Relaxed structures from a DFT study of Ga on La's site in La2O3 (P-3m1)

They can include metastable forms and reference structures, such as a clean host or a free molecule. Learned potentials proposed many of the starting structures, and made any amorphous part.

A periodic cell (GaLa47O72, charge +2), relaxed in r2SCAN:
120
Lattice="-11.8058 -6.8161 0 0 -13.6322 0 -7.8705 0 12.2532" pbc="T T T"
O -11.778 -13.702 0.032
O -7.88 -13.625 0.008
O -9.839 -10.191 0.025
O -5.883 -3.396 0
O -11.841 -20.357 0.116
O -5.839 -10.246 0.084
O -7.89 -6.772 0.061
O -1.922 -3.334 0.064
O -3.8 -13.533 0.166
O -0.801 -12.535 0.937
La -4.002 -11.271 1.421
La -9.797 -14.806 1.48
La -5.875 -14.733 1.516
La -11.785 -11.37 1.531
La -7.879 -11.363 1.523
La -1.943 -8.048 1.464
La -9.798 -7.934 1.535
La -5.894 -7.937 1.525
La -3.908 -4.568 1.512
La -7.826 -4.492 1.492
La -1.982 -1.216 1.477
O -11.72 -16.299 1.911
Ga -11.488 -18.127 1.996
O -1.946 -5.726 2.142
O -9.947 -5.511 2.067
O -7.825 -15.872 2.198
O -9.833 -12.522 2.177
O -5.902 -12.463 2.173
O -11.783 -9.069 2.17
O -7.871 -9.079 2.176
O -3.947 -9.053 2.222
O -5.878 -5.67 2.176
O -3.916 -2.286 2.166
O -11.959 -18.301 3.811
O -3.747 -11.449 3.83
O -13.771 -7.782 3.848
O -13.665 -14.832 3.879
O -9.887 -14.817 3.911
O -9.809 -7.898 3.912
O -5.882 -14.747 3.955
O -7.863 -11.37 3.974
O -11.807 -11.345 3.977
O -5.896 -7.952 3.98
O -7.882 -4.549 3.95
O -3.903 -4.542 3.958
La -7.849 -15.895 4.613
La -13.767 -12.545 4.578
La -9.835 -12.519 4.607
La -5.844 -12.471 4.587
La -7.859 -9.094 4.623
La -3.897 -9.099 4.601
La -11.802 -9.046 4.602
La -5.888 -5.674 4.608
La -3.913 -2.255 4.601
La -11.788 -15.966 4.654
La -9.828 -5.678 4.669
La -13.772 -19.326 4.945
O -15.737 -20.43 6.136
O -9.934 -17.111 6.066
O -13.683 -17.029 6.104
O -15.67 -13.667 6.062
O -11.791 -13.685 6.129
O -5.79 -10.271 6.061
O -9.835 -10.176 6.106
O -13.797 -10.09 6.107
O -11.749 -6.783 6.078
O -7.902 -6.788 6.118
O -5.9 -3.384 6.112
O -7.881 -13.665 6.15
La -13.732 -14.731 7.644
La -7.863 -11.359 7.648
La -15.75 -11.314 7.619
La -11.796 -11.324 7.613
La -9.795 -7.963 7.645
La -5.864 -7.952 7.627
La -7.846 -4.571 7.633
La -15.743 -18.156 7.679
La -9.835 -14.71 7.681
La -13.803 -7.979 7.703
La -11.743 -4.523 7.712
La -5.943 -1.095 7.672
O -13.731 -5.677 8.245
O -15.696 -15.879 8.283
O -11.766 -15.889 8.345
O -9.836 -12.45 8.287
O -5.895 -12.465 8.334
O -13.79 -12.447 8.251
O -15.809 -9.055 8.342
O -11.802 -9.057 8.275
O -7.812 -9.102 8.272
O -9.804 -5.685 8.327
O -5.873 -5.676 8.267
O -7.889 -2.299 8.308
O -11.838 -11.359 10.034
O -15.678 -18.18 10.053
O -17.695 -14.742 10.053
O -13.691 -14.695 10.109
O -15.744 -11.317 10.094
O -7.862 -11.331 10.125
O -9.771 -7.96 10.073
O -13.837 -7.933 10.113
O -7.85 -4.567 10.104
O -11.761 -4.534 10.138
O -9.808 -14.706 10.153
O -17.791 -7.88 10.201
La -15.698 -15.875 10.74
La -17.675 -12.509 10.743
La -13.792 -12.441 10.709
La -11.797 -9.059 10.722
La -7.892 -2.339 10.727
La -17.657 -19.185 10.803
La -11.781 -15.887 10.761
La -9.858 -12.385 10.796
La -7.808 -9.086 10.79
La -15.808 -9.044 10.775
La -13.744 -5.668 10.753
La -9.813 -5.735 10.765
O -17.412 -16.948 12.105
O -10.192 -10.096 12.192
O -11.776 -6.834 12.239

A periodic cell (GaLa47O72, charge -2), relaxed in r2SCAN:
120
Lattice="-11.8058 -6.8161 0 0 -13.6322 0 -7.8705 0 12.2532" pbc="T T T"
O -9.523 -16.861 0.003
O -3.888 -13.63 0.021
O -3.954 -6.795 0.005
O -5.888 -3.401 0.011
O -11.818 -13.739 0.068
O -7.965 -6.736 0.067
Ga -11.516 -18.005 1.255
La -9.818 -14.822 1.527
La -5.852 -14.75 1.528
La -11.808 -11.387 1.52
La -7.871 -11.338 1.502
La -3.856 -11.33 1.543
La -1.936 -8.041 1.523
La -9.911 -7.858 1.527
La -5.922 -7.929 1.525
La -3.92 -4.559 1.5
La -7.898 -4.496 1.527
La -1.911 -1.096 1.539
O -11.723 -16.148 2.213
O -7.806 -15.86 2.234
O -9.821 -12.508 2.157
O -5.889 -12.463 2.158
O -11.782 -9.138 2.226
O -7.916 -9.062 2.156
O -3.972 -9.047 2.23
O -5.911 -5.666 2.174
O -1.96 -5.722 2.171
O -10.01 -5.488 2.218
O -3.902 -2.275 2.171
O -2.022 -12.53 2.271
O -13.729 -14.803 3.949
O -7.869 -11.34 3.945
O -3.922 -4.555 3.946
O -9.829 -14.765 3.958
O -5.848 -14.732 3.97
O -11.795 -11.407 3.958
O -3.951 -11.325 4
O -13.749 -7.987 3.993
O -9.851 -7.893 3.957
O -5.948 -7.93 3.967
O -7.865 -4.532 3.963
La -13.82 -19.344 4.612
La -11.776 -15.894 4.64
La -13.767 -12.52 4.614
La -9.823 -12.504 4.614
La -5.901 -12.472 4.614
La -7.898 -9.067 4.607
La -5.899 -5.663 4.62
La -9.818 -5.65 4.638
La -3.914 -2.288 4.62
La -7.835 -15.879 4.654
La -11.79 -9.121 4.654
La -3.949 -9.055 4.654
O -11.828 -18.186 4.815
O -11.789 -13.64 6.13
O -7.855 -13.618 6.107
O -13.773 -10.268 6.113
O -9.841 -10.23 6.106
O -5.931 -10.19 6.136
O -15.729 -6.81 6.135
O -7.881 -6.802 6.132
O -3.919 -6.807 6.093
O -5.876 -3.411 6.096
O -9.617 -3.288 6.194
O -13.98 -16.888 6.254
O -11.816 -7.068 6.253
La -11.824 -4.543 7.529
La -15.745 -18.125 7.645
La -13.782 -14.794 7.646
La -15.725 -11.367 7.638
La -13.749 -7.951 7.641
La -9.884 -7.96 7.646
La -7.874 -4.53 7.64
La -9.796 -14.779 7.658
La -11.793 -11.406 7.677
La -7.869 -11.351 7.651
La -5.953 -7.949 7.663
La -5.86 -1.107 7.653
O -9.874 -5.656 8.239
O -15.792 -15.851 8.342
O -11.782 -15.931 8.251
O -13.775 -12.498 8.313
O -9.813 -12.495 8.322
O -5.91 -12.48 8.302
O -11.827 -9.154 8.339
O -15.734 -9.11 8.293
O -7.893 -9.094 8.315
O -13.761 -5.652 8.252
O -5.883 -5.676 8.293
O -7.803 -2.26 8.32
O -15.751 -18.178 10.073
O -17.773 -14.757 10.096
O -13.722 -14.762 10.089
O -9.838 -14.756 10.083
O -15.734 -11.366 10.09
O -11.781 -11.423 10.11
O -7.87 -11.356 10.067
O -17.654 -7.914 10.07
O -13.833 -7.898 10.09
O -9.838 -7.927 10.059
O -7.876 -4.62 10.079
O -11.816 -4.54 10.076
La -11.774 -15.91 10.736
La -17.696 -12.504 10.749
La -9.873 -5.681 10.729
La -13.78 -5.641 10.731
La -17.723 -19.299 10.792
La -15.744 -15.876 10.76
La -13.756 -12.5 10.76
La -9.792 -12.492 10.837
La -15.748 -9.096 10.752
La -11.834 -9.092 10.762
La -7.911 -9.1 10.793
La -7.838 -2.292 10.751
O -15.713 -13.632 12.235
O -17.712 -10.259 12.219
O -13.821 -10.178 12.236
O -10.169 -9.994 12.191
O -9.834 -3.47 12.245
O -7.832 -0.402 12.186

A periodic cell (GaLa47O72, charge -1, atomic moments summing to 0.6 μB), relaxed in r2SCAN:
120
Lattice="-11.8058 -6.8161 0 0 -13.6322 0 -7.8705 0 12.2532" pbc="T T T"
O -11.812 -13.72 0.044
O -3.857 -13.598 0.044
O -7.943 -6.769 0.044
La -9.843 -14.846 1.509
La -5.882 -14.758 1.513
La -11.806 -11.387 1.513
La -7.87 -11.363 1.496
La -3.865 -11.329 1.508
La -1.957 -8.03 1.51
La -9.902 -7.911 1.508
La -5.923 -7.943 1.513
La -7.942 -4.516 1.508
La -3.937 -4.546 1.5
La -1.907 -1.093 1.507
Ga -11.806 -18.178 1.963
O -11.799 -16.127 2.145
O -1.775 -12.382 2.143
O -10.034 -5.576 2.144
O -7.836 -15.887 2.223
O -9.834 -12.532 2.152
O -5.875 -12.477 2.15
O -11.807 -9.129 2.223
O -7.902 -9.078 2.151
O -3.968 -9.071 2.223
O -5.927 -5.665 2.156
O -1.972 -5.711 2.158
O -3.908 -2.263 2.158
O -7.871 -11.363 3.933
O -3.937 -4.547 3.941
O -11.806 -18.177 3.988
O -13.747 -14.793 3.956
O -9.855 -14.793 3.952
O -5.884 -14.754 3.959
O -11.803 -11.387 3.96
O -3.906 -11.366 3.951
O -13.768 -7.92 3.954
O -9.851 -7.927 3.951
O -5.927 -7.946 3.959
O -7.905 -4.557 3.955
La -13.764 -19.303 4.639
La -11.8 -15.919 4.64
La -7.857 -15.905 4.632
La -13.779 -12.51 4.599
La -9.829 -12.514 4.598
La -5.893 -12.481 4.596
La -11.812 -9.103 4.632
La -7.89 -9.091 4.596
La -3.944 -9.079 4.633
La -9.853 -5.679 4.639
La -5.915 -5.672 4.598
La -3.923 -2.271 4.598
O -13.76 -17.045 6.123
O -11.793 -13.636 6.139
O -7.872 -13.627 6.105
O -3.942 -13.621 6.138
O -13.784 -10.217 6.088
O -9.832 -10.228 6.104
O -5.908 -10.232 6.105
O -11.812 -6.806 6.122
O -7.88 -6.83 6.139
O -3.924 -6.814 6.089
O -9.847 -3.421 6.122
O -5.907 -3.423 6.089
La -15.753 -18.186 7.649
La -13.762 -14.765 7.637
La -9.839 -14.757 7.65
La -15.742 -11.362 7.616
La -11.79 -11.377 7.643
La -9.827 -7.96 7.649
La -5.925 -7.962 7.643
La -13.786 -7.947 7.637
La -7.871 -4.56 7.637
La -11.807 -4.546 7.641
La -5.899 -1.116 7.643
La -7.871 -11.363 7.651
O -15.738 -15.896 8.262
O -11.803 -15.913 8.286
O -13.78 -12.487 8.275
O -9.82 -12.489 8.315
O -5.921 -12.486 8.315
O -15.749 -9.1 8.275
O -11.817 -9.091 8.263
O -7.874 -9.112 8.315
O -13.77 -5.676 8.287
O -9.846 -5.681 8.286
O -5.891 -5.684 8.275
O -7.865 -2.283 8.262
O -15.747 -18.206 10.059
O -17.743 -14.76 10.063
O -9.86 -14.752 10.059
O -13.718 -14.736 10.074
O -15.742 -11.362 10.07
O -11.799 -11.395 10.064
O -7.871 -11.362 10.119
O -17.684 -7.931 10.063
O -13.833 -7.922 10.074
O -9.813 -7.944 10.059
O -7.87 -4.613 10.074
O -11.807 -4.546 10.083
La -15.734 -15.898 10.73
La -11.787 -15.904 10.747
La -17.698 -12.514 10.74
La -13.766 -12.48 10.739
La -15.762 -9.092 10.74
La -11.817 -9.086 10.731
La -13.786 -5.665 10.748
La -9.848 -5.7 10.747
La -7.868 -2.285 10.731
La -17.73 -19.293 10.825
La -9.809 -12.491 10.826
La -7.881 -9.118 10.825
O -13.756 -17.022 12.244
O -17.386 -16.875 12.164
O -15.717 -13.629 12.241
O -17.717 -10.251 12.24
O -13.791 -10.208 12.24
O -10.141 -10.03 12.163
O -11.833 -6.813 12.244
O -9.83 -3.435 12.244
O -7.888 -0.363 12.164

A periodic cell (GaLa47O72, charge +1, atomic moments summing to 0.9 μB), relaxed in r2SCAN with forces of up to 0.10 eV/Å left:
120
Lattice="-11.8058 -6.8161 0 0 -13.6322 0 -7.8705 0 12.2532" pbc="T T T"
O -11.813 -13.721 0.049
O -7.88 -13.625 0.001
O -9.857 -10.182 0.004
O -5.851 -10.223 0.031
O -1.944 -3.349 0.022
O -3.891 -13.6 0.073
O -7.959 -6.756 0.059
O -1.381 -12.358 1.421
La -3.877 -11.308 1.44
La -9.841 -14.835 1.482
La -5.897 -14.739 1.5
La -11.801 -11.364 1.513
La -7.862 -11.364 1.502
La -1.949 -8.024 1.47
La -9.849 -7.924 1.515
La -5.904 -7.946 1.506
La -7.921 -4.5 1.485
La -3.941 -4.549 1.501
La -1.964 -1.157 1.489
O -11.775 -16.302 2.01
O -10.122 -5.494 2.042
Ga -11.744 -18.178 2.084
O -9.837 -12.522 2.147
O -5.858 -12.448 2.147
O -1.968 -5.697 2.144
O -7.856 -15.881 2.197
O -11.808 -9.08 2.19
O -7.888 -9.076 2.153
O -3.95 -9.08 2.204
O -5.924 -5.663 2.151
O -3.931 -2.267 2.166
O -3.762 -11.434 3.844
O -13.699 -14.8 3.903
O -9.902 -14.8 3.91
O -5.907 -14.74 3.946
O -7.864 -11.365 3.939
O -9.825 -7.889 3.912
O -13.79 -7.808 3.89
O -7.934 -4.565 3.923
O -3.94 -4.536 3.942
O -11.927 -18.246 3.985
O -11.812 -11.353 3.957
O -5.908 -7.947 3.955
La -7.876 -15.896 4.604
La -13.787 -12.514 4.58
La -9.84 -12.509 4.588
La -5.855 -12.464 4.572
La -11.818 -9.06 4.608
La -7.875 -9.089 4.598
La -3.912 -9.093 4.596
La -5.919 -5.667 4.584
La -3.937 -2.255 4.591
La -11.806 -15.93 4.665
La -9.862 -5.672 4.666
La -13.792 -19.331 4.912
O -5.821 -10.261 6.049
O -9.899 -17.068 6.084
O -13.758 -17.007 6.118
O -11.8 -13.653 6.128
O -7.895 -13.644 6.124
O -3.96 -13.599 6.129
O -9.84 -10.19 6.083
O -13.805 -10.128 6.078
O -11.776 -6.818 6.099
O -7.9 -6.792 6.12
O -3.9 -6.826 6.072
O -5.935 -3.393 6.081
La -13.766 -14.732 7.639
La -11.794 -11.352 7.63
La -7.88 -11.357 7.645
La -15.755 -11.333 7.612
La -9.824 -7.947 7.634
La -5.903 -7.938 7.629
La -7.865 -4.551 7.624
La -15.766 -18.147 7.675
La -9.848 -14.713 7.665
La -13.804 -7.975 7.689
La -11.778 -4.509 7.691
La -5.94 -1.087 7.654
O -13.756 -5.671 8.228
O -15.738 -15.871 8.275
O -11.796 -15.883 8.311
O -9.831 -12.455 8.298
O -5.922 -12.459 8.325
O -13.792 -12.445 8.26
O -15.8 -9.073 8.302
O -11.82 -9.077 8.267
O -7.849 -9.102 8.269
O -9.833 -5.658 8.295
O -5.891 -5.664 8.268
O -7.889 -2.282 8.289
O -9.804 -7.914 10.028
O -15.708 -18.181 10.05
O -17.733 -14.727 10.05
O -13.725 -14.704 10.076
O -9.841 -14.712 10.101
O -11.81 -11.374 10.063
O -15.753 -11.329 10.089
O -7.881 -11.335 10.139
O -17.754 -7.897 10.12
O -13.857 -7.912 10.097
O -7.867 -4.568 10.094
O -11.798 -4.527 10.11
La -15.73 -15.868 10.732
La -17.692 -12.502 10.741
La -13.774 -12.451 10.728
La -11.812 -9.059 10.721
La -13.772 -5.653 10.749
La -7.897 -2.316 10.719
La -17.696 -19.214 10.802
La -11.799 -15.863 10.753
La -9.832 -12.429 10.842
La -15.806 -9.059 10.755
La -7.872 -9.08 10.781
La -9.843 -5.701 10.751
O -17.416 -16.915 12.107
O -10.13 -9.966 12.122
O -13.777 -17.017 12.246
O -11.802 -6.814 12.239
O -7.876 -0.181 12.157

A periodic cell (GaLa47O72, charge +3, atomic moments summing to 0.9 μB), relaxed in r2SCAN:
120
Lattice="-11.8058 -6.8161 0 0 -13.6322 0 -7.8705 0 12.2532" pbc="T T T"
O -11.781 -13.698 0.03
O -7.888 -13.623 0.005
O -9.832 -10.192 0.02
O -7.878 -6.776 0.047
O -0.084 -13.491 0.122
O -5.828 -10.27 0.091
O -1.926 -3.324 0.067
O -3.805 -13.52 0.163
O -0.835 -12.481 0.932
La -4.044 -11.32 1.448
La -9.809 -14.809 1.471
La -5.89 -14.74 1.511
La -11.782 -11.35 1.529
La -7.895 -11.364 1.526
La -1.94 -7.973 1.486
La -9.79 -7.924 1.528
La -5.889 -7.942 1.521
La -3.911 -4.554 1.514
La -7.823 -4.494 1.484
La -1.991 -1.209 1.47
O -11.777 -16.302 1.851
Ga -11.484 -18.114 1.996
O -9.952 -5.503 2.044
O -7.836 -15.875 2.187
O -9.844 -12.526 2.176
O -5.918 -12.468 2.181
O -11.779 -9.05 2.15
O -7.872 -9.077 2.166
O -3.92 -9.075 2.179
O -5.874 -5.671 2.166
O -1.942 -5.703 2.15
O -3.924 -2.278 2.159
O -11.951 -18.288 3.807
O -3.762 -11.459 3.822
O -13.776 -7.776 3.83
O -13.677 -14.81 3.874
O -9.908 -14.832 3.899
O -5.888 -14.749 3.943
O -9.803 -7.891 3.897
O -7.881 -4.554 3.941
O -7.878 -11.366 3.982
O -11.802 -11.328 3.977
O -5.882 -7.96 3.964
O -3.901 -4.532 3.961
La -7.853 -15.895 4.604
La -13.763 -12.529 4.591
La -9.846 -12.53 4.601
La -5.858 -12.475 4.6
La -7.855 -9.086 4.615
La -3.895 -9.113 4.587
La -11.801 -9.025 4.591
La -5.882 -5.677 4.598
La -3.918 -2.241 4.601
La -11.809 -15.963 4.667
La -9.824 -5.677 4.663
La -13.773 -19.327 4.928
O -15.728 -20.433 6.134
O -13.692 -17.038 6.09
O -15.666 -13.672 6.054
O -11.796 -13.693 6.123
O -7.878 -13.671 6.138
O -5.783 -10.273 6.053
O -13.782 -10.065 6.12
O -9.855 -10.147 6.126
O -11.761 -6.792 6.081
O -7.91 -6.791 6.114
O -9.937 -3.491 6.062
O -5.895 -3.379 6.109
La -13.732 -14.729 7.643
La -7.868 -11.358 7.639
La -15.752 -11.301 7.617
La -11.796 -11.32 7.607
La -5.85 -7.948 7.614
La -7.839 -4.574 7.633
La -15.745 -18.157 7.68
La -9.833 -14.734 7.662
La -13.805 -7.98 7.684
La -9.786 -7.974 7.651
La -11.746 -4.536 7.713
La -5.947 -1.098 7.669
O -13.786 -12.439 8.249
O -15.689 -15.884 8.281
O -11.771 -15.903 8.338
O -9.844 -12.468 8.27
O -5.901 -12.464 8.331
O -11.807 -9.051 8.318
O -7.799 -9.104 8.269
O -13.735 -5.688 8.258
O -9.804 -5.696 8.332
O -5.865 -5.671 8.259
O -7.886 -2.305 8.307
O -15.804 -9.039 8.361
O -17.684 -14.735 10.038
O -11.82 -11.341 10.044
O -15.683 -18.188 10.058
O -13.686 -14.69 10.11
O -9.813 -14.724 10.137
O -15.742 -11.31 10.091
O -7.874 -11.34 10.11
O -13.794 -7.961 10.138
O -9.779 -7.987 10.091
O -7.851 -4.574 10.102
O -11.762 -4.545 10.142
O -17.802 -7.879 10.216
La -15.695 -15.877 10.733
La -17.67 -12.506 10.735
La -13.79 -12.436 10.705
La -9.861 -12.433 10.743
La -11.814 -9.05 10.716
La -7.896 -2.356 10.72
La -17.663 -19.184 10.802
La -11.789 -15.901 10.752
La -7.774 -9.086 10.775
La -15.821 -9.047 10.784
La -13.748 -5.66 10.758
La -9.808 -5.743 10.763
O -17.438 -16.925 12.085
O -10.103 -10.121 12.133
O -11.758 -6.854 12.25
O -13.754 -3.406 12.252

A periodic cell (GaLa47O72, charge -2), relaxed in r2SCAN:
120
Lattice="-11.8058 -6.8161 0 0 -13.6322 0 -7.8705 0 12.2532" pbc="T T T"
O -9.539 -16.863 0.008
O -11.816 -13.725 0.049
O -3.899 -13.63 0.009
O -3.945 -6.805 0.001
O -5.886 -3.398 0.002
O -7.959 -6.738 0.058
Ga -11.472 -17.974 1.22
La -9.812 -14.812 1.518
La -5.845 -14.75 1.519
La -11.809 -11.379 1.509
La -7.87 -11.329 1.495
La -3.86 -11.331 1.532
La -1.939 -8.036 1.507
La -5.915 -7.929 1.51
La -9.907 -7.847 1.519
La -3.916 -4.558 1.496
La -7.886 -4.493 1.519
La -1.909 -1.099 1.529
O -11.714 -16.136 2.197
O -7.802 -15.857 2.222
O -9.821 -12.501 2.152
O -5.89 -12.463 2.15
O -11.778 -9.13 2.217
O -7.914 -9.054 2.151
O -3.965 -9.047 2.217
O -5.9 -5.665 2.163
O -1.959 -5.719 2.162
O -10 -5.473 2.207
O -3.895 -2.279 2.162
O -2.043 -12.545 2.263
O -13.727 -14.799 3.934
O -7.866 -11.335 3.941
O -9.848 -7.883 3.95
O -3.917 -4.556 3.94
O -9.825 -14.761 3.95
O -5.842 -14.733 3.962
O -11.797 -11.402 3.95
O -3.952 -11.321 3.989
O -13.747 -7.988 3.989
O -5.944 -7.926 3.954
O -7.856 -4.531 3.952
La -13.822 -19.342 4.597
La -11.775 -15.89 4.623
La -7.832 -15.879 4.643
La -13.76 -12.52 4.606
La -9.823 -12.497 4.606
La -5.898 -12.472 4.605
La -11.787 -9.115 4.645
La -7.894 -9.06 4.599
La -3.945 -9.053 4.644
La -5.895 -5.663 4.612
La -9.814 -5.637 4.629
La -3.912 -2.29 4.612
O -11.831 -18.181 4.808
O -15.727 -20.44 6.121
O -11.79 -13.64 6.115
O -7.852 -13.615 6.1
O -13.767 -10.267 6.111
O -9.839 -10.223 6.096
O -5.926 -10.189 6.133
O -7.874 -6.798 6.121
O -3.916 -6.809 6.088
O -5.875 -3.409 6.093
O -13.987 -16.885 6.242
O -11.811 -7.059 6.245
O -9.613 -3.291 6.175
La -11.82 -4.548 7.519
La -15.747 -18.128 7.636
La -13.783 -14.795 7.639
La -15.72 -11.367 7.628
La -7.869 -11.35 7.639
La -9.885 -7.954 7.633
La -13.745 -7.947 7.629
La -7.872 -4.524 7.629
La -5.858 -1.107 7.642
La -9.796 -14.775 7.65
La -11.793 -11.402 7.666
La -5.948 -7.948 7.656
O -11.781 -15.935 8.242
O -9.873 -5.651 8.229
O -13.758 -5.647 8.246
O -15.789 -15.855 8.338
O -13.771 -12.501 8.304
O -9.814 -12.494 8.309
O -5.91 -12.481 8.293
O -11.825 -9.15 8.328
O -15.727 -9.108 8.278
O -7.894 -9.091 8.304
O -5.881 -5.675 8.281
O -7.808 -2.254 8.31
O -9.838 -7.924 10.046
O -15.748 -18.179 10.068
O -17.77 -14.758 10.091
O -13.724 -14.768 10.081
O -9.842 -14.752 10.075
O -15.729 -11.365 10.076
O -11.781 -11.42 10.099
O -7.87 -11.355 10.053
O -17.653 -7.919 10.055
O -13.832 -7.893 10.077
O -7.875 -4.616 10.065
O -11.811 -4.541 10.073
La -11.777 -15.908 10.725
La -17.696 -12.501 10.739
La -15.747 -9.097 10.74
La -9.863 -5.681 10.717
La -13.778 -5.64 10.72
La -7.842 -2.291 10.744
La -17.726 -19.307 10.778
La -15.745 -15.877 10.754
La -13.754 -12.504 10.753
La -9.793 -12.485 10.828
La -11.833 -9.086 10.75
La -7.913 -9.097 10.781
O -15.717 -13.627 12.225
O -17.707 -10.26 12.21
O -13.822 -10.18 12.229
O -10.166 -9.995 12.17
O -9.824 -3.466 12.236
O -7.818 -0.396 12.171

A periodic cell (GaLa23O36, charge -2), relaxed in r2SCAN with forces of up to 0.13 eV/Å left:
60
Lattice="7.8705 0 -6.1266 -3.9353 6.8161 -6.1266 3.9353 6.8161 6.1266" pbc="T T T"
O 1.954 5.666 -8.315
O 5.927 5.674 -8.282
O 3.935 9.077 -8.341
La 1.971 7.932 -7.702
La 5.907 7.952 -7.705
La 3.938 4.513 -7.643
O 5.581 3.559 -6.215
O -0.008 6.764 -6.136
O 3.903 6.805 -6.139
O 5.92 10.178 -6.148
La 3.944 9.073 -4.675
La 3.945 2.267 -4.602
La 5.881 5.623 -4.639
La -1.975 5.691 -4.598
La 1.931 5.686 -4.619
La 7.882 9.036 -4.613
La -0.023 9.118 -4.635
La 5.953 12.496 -4.632
Ga 7.866 2.308 -4.471
O 5.825 1.083 -3.957
O 7.863 4.572 -3.969
O -1.887 7.915 -3.963
O 5.899 7.923 -4.002
O 1.962 7.965 -4.005
O 3.96 11.345 -4.001
O -0.01 4.516 -3.918
O 3.886 4.546 -3.945
O 7.889 11.301 -3.949
O 1.918 5.703 -2.195
O 5.912 5.688 -2.197
O 9.819 5.687 -2.153
O 7.875 9.021 -2.188
O 0.016 9.065 -2.187
O 3.939 9.075 -2.238
O 2.023 12.512 -2.186
O 3.919 2.24 -2.147
O -0.001 2.261 -2.117
La 7.857 4.53 -1.569
La 3.918 4.549 -1.519
La 5.898 7.939 -1.536
La 1.977 7.953 -1.535
La 3.949 11.338 -1.537
La 0.018 11.359 -1.517
La 1.939 1.128 -1.423
La 0.008 4.515 -1.43
La 9.857 7.955 -1.421
O 2.256 3.617 -0.089
O 0.028 13.266 -0.097
O 5.928 3.44 -0.018
O 0.045 6.803 0.002
O 7.839 6.833 -0.009
O 3.961 6.864 -0.027
O 2.016 10.153 -0.025
O 5.834 10.199 -0.022
La 1.96 5.652 1.528
La 5.94 5.694 1.517
La 3.937 9.077 1.532
O 3.973 4.571 2.183
O 1.99 7.941 2.215
O 5.892 7.956 2.214

A periodic cell (GaLa47O72, charge -2), relaxed in r2SCAN:
120
Lattice="-11.8058 -6.8161 0 0 -13.6322 0 -7.8705 0 12.2532" pbc="T T T"
O -11.825 -13.736 0.056
O -3.823 -13.594 0.063
O -7.966 -6.732 0.072
Ga -11.765 -18.232 1.305
La -9.855 -14.86 1.533
La -5.865 -14.757 1.52
La -11.813 -11.396 1.516
La -7.866 -11.359 1.504
La -3.83 -11.334 1.531
La -1.95 -8.032 1.53
La -9.908 -7.89 1.527
La -5.924 -7.925 1.518
La -7.944 -4.508 1.523
La -3.938 -4.546 1.494
La -1.904 -1.091 1.526
O -9.826 -12.528 2.149
O -7.902 -9.076 2.15
O -11.799 -16.065 2.24
O -7.816 -15.872 2.225
O -5.87 -12.468 2.151
O -1.784 -12.41 2.236
O -11.799 -9.147 2.223
O -3.983 -9.063 2.223
O -5.928 -5.655 2.165
O -1.976 -5.71 2.163
O -10.054 -5.558 2.226
O -3.903 -2.266 2.166
O -7.865 -11.358 3.942
O -3.937 -4.544 3.934
O -13.771 -14.778 3.964
O -9.832 -14.778 3.97
O -5.853 -14.735 3.958
O -11.8 -11.416 3.954
O -3.911 -11.356 3.966
O -13.761 -7.946 3.961
O -9.847 -7.931 3.956
O -5.951 -7.926 3.955
O -7.893 -4.546 3.952
La -13.782 -19.328 4.631
La -11.806 -15.877 4.628
La -7.833 -15.891 4.647
La -13.788 -12.505 4.608
La -9.826 -12.51 4.604
La -5.887 -12.478 4.605
La -11.806 -9.125 4.646
La -7.889 -9.082 4.604
La -3.962 -9.062 4.646
La -9.825 -5.684 4.639
La -5.908 -5.662 4.607
La -3.916 -2.279 4.61
O -11.806 -18.169 4.842
O -11.802 -13.634 6.125
O -7.847 -13.625 6.113
O -13.783 -10.24 6.09
O -9.839 -10.235 6.104
O -5.913 -10.207 6.109
O -15.729 -6.811 6.128
O -7.876 -6.812 6.127
O -3.946 -6.796 6.092
O -5.888 -3.416 6.089
O -13.991 -16.895 6.238
O -11.813 -7.073 6.224
O -9.6 -3.291 6.228
La -11.802 -4.538 7.535
La -15.737 -18.132 7.644
La -13.778 -14.785 7.639
La -9.797 -14.783 7.644
La -15.74 -11.362 7.63
La -7.866 -11.357 7.646
La -9.87 -7.972 7.647
La -13.753 -7.948 7.64
La -7.881 -4.525 7.641
La -11.791 -11.404 7.662
La -5.949 -7.943 7.665
La -5.869 -1.097 7.659
O -11.786 -15.93 8.245
O -13.745 -5.65 8.242
O -9.87 -5.673 8.245
O -15.782 -15.85 8.333
O -13.786 -12.487 8.295
O -9.814 -12.496 8.307
O -5.906 -12.473 8.306
O -15.741 -9.104 8.291
O -11.826 -9.147 8.331
O -7.884 -9.104 8.313
O -5.889 -5.674 8.299
O -7.803 -2.256 8.332
O -15.732 -18.181 10.063
O -17.772 -14.753 10.095
O -9.841 -14.76 10.067
O -13.693 -14.745 10.087
O -15.741 -11.36 10.085
O -11.786 -11.421 10.088
O -7.867 -11.36 10.064
O -17.663 -7.902 10.086
O -13.836 -7.894 10.086
O -9.828 -7.944 10.068
O -7.886 -4.617 10.087
O -11.803 -4.537 10.065
La -11.766 -15.919 10.731
La -9.87 -5.696 10.734
La -13.765 -5.638 10.733
La -17.712 -19.275 10.798
La -15.73 -15.869 10.757
La -17.706 -12.506 10.755
La -13.764 -12.486 10.754
La -9.802 -12.497 10.808
La -15.753 -9.087 10.75
La -11.839 -9.093 10.757
La -7.892 -9.117 10.812
La -7.845 -2.293 10.756
O -17.352 -16.85 12.207
O -15.691 -13.616 12.224
O -17.716 -10.257 12.225
O -13.808 -10.19 12.222
O -10.185 -10.019 12.199
O -11.848 -6.778 12.239
O -9.848 -3.452 12.242
O -13.728 -3.393 12.246
O -7.867 -0.395 12.212
